When Li4CaN2 (space group I41/amd) (+2.4% biaxial strain in the (001) plane) is calculated with GGA-PBEsol, the calculated VBM–CBM gap is 1.30 eV.
We ran MACE-MPA-0 (machine-learned potential) on Co3FeSi4 (space group R3) and found that its cell volume per atom is 10.7 Å³/atom.
We ran GGA-PBEsol on AuCu2Br3 (space group P3m1) and found that its cell volume per atom is 23.5 Å³/atom.
We ran PET-OMat-S (machine-learned potential) on FeCoAgPb (space group F-43m) and found that its elastic modulus C11 is 88.55 GPa, its elastic modulus C12 is 95.60 GPa and its elastic modulus C44 is -69.31 GPa.
We ran SevenNet-l3i5 (machine-learned potential) on GaLiSe2 (space group Ima2) and found that its shear sound speed (polycrystalline) is 1.812 km/s and its elastic-constant Debye temperature T_D is 209.3 K.
When Pb4Sn3S5Se2 (space group R3m) (-2% biaxial strain in the (0001) plane) is calculated with PET-MAD-S 1.6 (machine-learned potential), the E_strain is 4.571 meV per atom and the average in-plane normal stress (+ tensile, − compressive) is -1.361 GPa.
We ran r²SCAN on BeCGeTe (space group I212121) (uniaxially strained by -1.6% along [100]) and found that its cell volume per atom is 16.8 Å³/atom.
When a two-dimensional structure of As2Se3 (under an in-plane biaxial strain of +2.4%) is calculated with GGA-PBEsol (remark: without LO-TO splitting), the highest phonon wavenumber at q = 0 (without LO–TO splitting) is 288 cm-1.
We ran EAM (force field) on Co3Ni3Pd2 (space group Pm) ((001) biaxial strain, ε = +2%) and found that its E_strain is 8.375 meV per atom and its average in-plane normal stress (+ tensile, − compressive) is 5.221 GPa.
When InO6Sc3 (space group Pm) is calculated with r²SCAN, the lattice parameter along the a axis is 5.966 angstrom, the lattice parameter b is 3.448 angstrom, the c-axis lattice parameter is 6.451 angstrom, the density is 4.548 g/cc, the average nearest-neighbor distance is 2.063 angstrom and the β (conventional cell) is 108.0 deg.
When LuCoAl (space group Amm2) is calculated with GGA-PBE, the formation energy per atom is -0.42 eV atom⁻¹.
We ran r²SCAN on InLiO2 (space group P-6m2) and found that its cell volume per atom is 12.3 Å³/atom.
When Hf2O6PbSr (space group Fm-3m) is calculated with SevenNet-l3i5+D3(BJ) (machine-learned potential), the Hill shear modulus is 92.20 GPa, the E_VRH is 234.2 GPa, the E − E(P4/mmm) is -3.13 meV per atom, the ν_VRH is 0.270, the longitudinal wave speed c_L in a polycrystal is 5.758 km/s and the shear sound speed (polycrystalline) is 3.232 km/s.
When CaCuP (space group P63/mmc) is calculated with r2SCAN+D4, the calculated VBM–CBM gap is 0.00 eV. In the lab, CaCuP (hexagonal, planar Cu-P sheets, P63/mmc) shows a band gap of 0.9 eV (film, optical transmission and reflection).
When ScInN2 (space group P4/mmm) (-3% uniaxial strain along [110]) is calculated with PW91, the calculated VBM–CBM gap is 0.48 eV.
When NbO2 (space group I41/a) is calculated with r²SCAN, the lattice parameter along the a axis is 9.686 angstrom, the c-axis lattice parameter is 5.991 angstrom, the density is 5.905 g/cc, the average nearest-neighbor distance is 1.952 angstrom, the shortest O–neighbor distance in the first coordination shell is 1.924 angstrom and the distance from oxygen to the furthest atom in its first coordination sphere is 2.180 angstrom. Measurements on NbO2 (tetragonal, I41/a) find a density of 5.9 g/cm³ (theoretical density).
We ran HSE06@PBE on CdS (space group P63mc) (at the lattice parameters of CdSe) and found that its calculated E_g^dir is 1.778 eV. In the lab, unstrained CdS (P63mc) shows a band gap of 2.42 eV.
We ran GGA-PBE on NiFe7N2 (space group P4/mmm) and found that its cell volume per atom is 10.8 Å³/atom.
We ran GGA-PBEsol on C2SiTi (space group P3m1) ((11-20) biaxial strain, ε = -1.5%) and found that its lattice parameter along the a axis is 3.167 angstrom, its c-axis lattice parameter is 20.73 angstrom, its density is 3.640 g/cc, its average nearest-neighbor distance is 1.915 angstrom, its shortest Ti–neighbor distance in the first coordination shell is 1.957 angstrom and its distance from titanium to the furthest atom in its first coordination sphere is 2.065 angstrom.
We ran rVV10 on NbMoSSe3 (space group P3m1) and found that its formation energy per atom is -0.75 eV atom⁻¹.
We ran GGA-PBEsol on Heusler Co2MoSi (remark: doubtful) and found that its maximum local spin moment is 0.973 Bohr magnetons.
When O6SnSr2Zr (space group Pmm2) is calculated with SevenNet-0 (machine-learned potential), the cell volume per atom is 14.4 Å³/atom.
When sidorenkite (CMnNa3O7P) (uniaxially strained by +0.8% along [010]) is calculated with GGA-PBEsol, the magnetic moment per atom is 0.38 μB/atom.
We ran rev-vdW-DF2 on MoReS2Se2 (space group P3m1) and found that its calculated VBM–CBM gap is 0.00 eV.